First-principles data

compound	symmetry	system	lab value	theory	remark	ΔEf [eV per atom]
ordered GeSe0.5S0.5	-	freestanding sheet	-	DFT (LDA)	-	-0.17
ordered SnTe0.125S0.375Se0.5	-	freestanding sheet	-	DFT (LDA)	-	-0.32
corundum-type O3Ti2	-	-	formation enthalpy = -1521 kJ/mol (298 K, Kubaschewski thermochemical tables)	RPBE	doubtful: it includes the strain energy of another functional's geometry	-2.70
monoclinic ordered Ge1.5Si1.5N4	Pm	-	-	MACE-MPA-0 (machine-learned potential)	-	-0.63